DFT results

GaSbTe3, 2D form, at the lattice parameters of InSbTe3 / GGA-PBEsol (remark: doubtful) / work function φ 4.9 eV
lithium orthotellurate [No. 148], +3.6% isotropic strain within the (0001) plane / GGA-PBE / lattice parameter a 6.001 Å / unit-cell parameter c 13.26 Å / calculated density 3.195 g/cm^3 / average nearest-neighbor distance 1.975 Å / shortest Li nearest-neighbour distance 1.985 Å / longest center-to-vertex distance in the Li coordination polyhedron 2.225 Å [observed: unstrained Li6TeO6 (R-3): a = 7.92, c = 6.964 Å (diffraction)]
BaCaSn2O6 [I-42m] / GGA-PBEsol / ΔE_f -2.3 eV per atom
IrNi3Si4 [No. 26] / r²SCAN / mean atomic volume 13 A^3/atom
Ni4TiAl3 [No. 229], at the lattice parameters of Ni4Al3Sn / DFT-LDA / theoretical band gap 0.0 eV
2H-aluminum nitride, +1.6% [0001] uniaxial strain, lateral dimensions fixed / GW (G₀W₀@PBE) / theoretical band gap 5.4 eV [observed: unstrained AlN (P63mc): band gap 6.0 eV (direct)]
CuInAsCl [No. 160] / r²SCAN+rVV10 (remark: doubtful) / mean magnitude of the group velocity on the Fermi surface 5.113 10⁵ m/s
InGaO3 II / MACE-MPA-0+D3(BJ) (machine-learned potential) (remark: without LO-TO splitting) / ω_max(Γ) 632 cm^-1